Calculated properties

Formula, Space group, Case, measured, Functional, Result
Al₆Ni₅Ru, Cmmm, -, -, DFT (r2SCAN), density 6.404 g/cm^3; average nearest-neighbor distance 2.473 angstrom; unit-cell edge length a 4.090 angstrom; b-axis length 12.29 angstrom; unit-cell parameter c 5.741 angstrom; mean bond length between the Ni site and its 8 nearest neighbours 2.495 angstrom
B₂In₂PSb₃, R3m, -, -, DFT (r2SCAN), density 5.713 g/cm^3; average nearest-neighbor distance 2.354 angstrom; unit-cell edge length a 3.503 angstrom; unit-cell parameter c 106.3 angstrom; mean bond length between the B site and its 4 nearest neighbours 2.186 angstrom
AgBa₄CuO₈Sb₂, I4/mmm, -, -, DFT (r2SCAN), density 6.084 g/cm^3; average nearest-neighbor distance 2.170 angstrom; unit-cell edge length a 5.566 angstrom; unit-cell parameter c 19.24 angstrom; mean bond length between the Sb site and its 2 nearest neighbours 2.054 angstrom
BaGa₂In₂O₇, R32, -, -, hybrid DFT (HSE06), density 4.255 g/cm^3; average nearest-neighbor distance 1.928 angstrom; unit-cell edge length a 5.798 angstrom; unit-cell parameter c 24.87 angstrom; mean bond length between the In site and its 3 nearest neighbours 1.982 angstrom
Bi₂K₂SSc₂, I4/mmm, -, -, r2SCAN+rVV10, density 4.742 g/cm^3; average nearest-neighbor distance 2.874 angstrom; unit-cell edge length a 4.933 angstrom; unit-cell parameter c 17.79 angstrom; mean bond length between the K site and its 5 nearest neighbours 3.590 angstrom
GeRu₈, I4/mmm, -, -, DFT-PBEsol, density 12.04 g/cm^3; average nearest-neighbor distance 2.586 angstrom; unit-cell edge length a 8.018 angstrom; unit-cell parameter c 3.780 angstrom; mean bond length between the Ru site and its 12 nearest neighbours 2.667 angstrom
Ir5GaAl4, P4/mmm, -, -, DFT (r2SCAN), density 14.02 g/cm^3; average nearest-neighbor distance 2.596 angstrom; unit-cell edge length a 3.003 angstrom; unit-cell parameter c 14.96 angstrom; mean bond length between the Ir site and its 8 nearest neighbours 2.598 angstrom
MnB4, Immm, -, MnB4 (monoclinic): density 4.45 g/cm³ (theoretical density), DFT (r2SCAN), density 4.481 g/cm^3; average nearest-neighbor distance 1.773 angstrom; unit-cell edge length a 2.947 angstrom; b-axis length 4.619 angstrom; unit-cell parameter c 5.346 angstrom; mean bond length between the Mn site and its 12 nearest neighbours 2.140 angstrom
NbTa₂Te₈W, Pmm2, -, -, r2SCAN+rVV10, density 8.474 g/cm^3; average nearest-neighbor distance 2.764 angstrom; unit-cell edge length a 3.646 angstrom; b-axis length 14.11 angstrom; unit-cell parameter c 6.322 angstrom; mean bond length between the Ta site and its 8 nearest neighbours 2.964 angstrom
Al₃Sb₂Se, Immm, -, -, DFT (r2SCAN), density 5.018 g/cm^3; average nearest-neighbor distance 2.779 angstrom; unit-cell edge length a 3.984 angstrom; b-axis length 5.603 angstrom; unit-cell parameter c 11.96 angstrom; mean bond length between the Al site and its 6 nearest neighbours 2.813 angstrom
cobalt(II) selenide, Fm-3m, -, "CoSe (hexagonal, P63/mmc): density 7.65 g/cm³ (298 K)", DFT-PBEsol, density 8.056 g/cm^3; average nearest-neighbor distance 2.422 angstrom; unit-cell edge length a 4.845 angstrom; mean bond length between the Co site and its 6 nearest neighbours 2.422 angstrom
H3CdSCl3, Pm, -, -, rev-vdW-DF2, density 2.931 g/cm^3; average nearest-neighbor distance 1.928 angstrom; unit-cell edge length a 5.166 angstrom; b-axis length 5.191 angstrom; unit-cell parameter c 5.364 angstrom; conventional unit cell angle β 91.23 degrees
Ru₇Ti₅, P-3m1, -, -, DFT-PBEsol, density 8.756 g/cm^3; average nearest-neighbor distance 2.587 angstrom; unit-cell edge length a 5.119 angstrom; unit-cell parameter c 7.911 angstrom; average distance from the Ru site to the atoms in its nearest-neighbour shell 2.717 angstrom
CsVBr6, F-43m, -, -, DFT (r2SCAN), density 3.673 g/cm^3; average nearest-neighbor distance 2.606 angstrom; unit-cell edge length a 10.62 angstrom; average distance from the Br site to the atoms in its nearest-neighbour shell 2.441 angstrom
trinickel tetraselenide, R-3m, -, "Ni3Se4 (trüstedite, Fd-3m): density 6.62 g/cm³ (calculated from X-ray cell)", rev-vdW-DF2, density 6.802 g/cm^3; average nearest-neighbor distance 2.348 angstrom; unit-cell edge length a 3.569 angstrom; unit-cell parameter c 32.66 angstrom; mean bond length between the Ni site and its 6 nearest neighbours 2.385 angstrom
Au₂InSb, P4/mmm, -, -, DFT (r2SCAN), density 11.39 g/cm^3; average nearest-neighbor distance 2.839 angstrom; unit-cell edge length a 4.015 angstrom; unit-cell parameter c 5.704 angstrom; mean bond length between the In site and its 6 nearest neighbours 2.843 angstrom
NiRh₂Ti₃, P4/mmm, -, -, DFT (r2SCAN), density 7.900 g/cm^3; average nearest-neighbor distance 2.636 angstrom; unit-cell edge length a 2.985 angstrom; unit-cell parameter c 9.627 angstrom; mean bond length between the Ni site and its 8 nearest neighbours 2.594 angstrom
bcc chromium, -, (001) plane strained biaxially by -0.5%, "unstrained Cr (bcc, Im-3m): density 7.2 g/cm³ (293 K)", DFT (r2SCAN), density 7.754 g/cm^3; average nearest-neighbor distance 2.437 angstrom; distance from chromium to the closest atom in its first coordination shell 2.437 angstrom; d_max from Cr to its first coordination shell 2.437 angstrom; out-of-plane strain normal to (001) 0.297 %
cesium titanium iodide double perovskite, -, -, a = 11.5 Å, DFT (r2SCAN), density 4.528 g/cm^3; average nearest-neighbor distance 3.069 angstrom; unit-cell edge length a 11.64 angstrom; mean bond length between the Ti site and its 6 nearest neighbours 2.769 angstrom
As₄In₈N₃Sb, P3m1, -, -, DFT (r2SCAN), density 5.980 g/cm^3; average nearest-neighbor distance 2.389 angstrom; unit-cell edge length a 4.048 angstrom; unit-cell parameter c 27.05 angstrom
Hf₃Mo₄, I4/mmm, -, -, DFT (r2SCAN), density 12.29 g/cm^3; average nearest-neighbor distance 2.804 angstrom; unit-cell edge length a 3.260 angstrom; unit-cell parameter c 23.38 angstrom; mean bond length between the Hf site and its 8 nearest neighbours 2.873 angstrom
Ga₃O₁₄SbSi₂Sr₃, P321, -, -, DFT (r2SCAN), density 4.773 g/cm^3; average nearest-neighbor distance 1.841 angstrom; unit-cell edge length a 8.294 angstrom; unit-cell parameter c 5.104 angstrom; mean bond length between the Sr site and its 8 nearest neighbours 2.679 angstrom
Cs₂O₂Pd, Immm, -, -, DFT-PBEsol, density 6.846 g/cm^3; average nearest-neighbor distance 2.456 angstrom; unit-cell edge length a 3.296 angstrom; b-axis length 6.251 angstrom; unit-cell parameter c 9.518 angstrom; mean bond length between the Cs site and its 17 nearest neighbours 3.401 angstrom
C₅FeTe₅, C2/c, -, -, r2SCAN+rVV10, density 4.132 g/cm^3; average nearest-neighbor distance 1.831 angstrom; unit-cell edge length a 13.81 angstrom; b-axis length 7.986 angstrom; unit-cell parameter c 12.38 angstrom; conventional unit cell angle β 117.4 degrees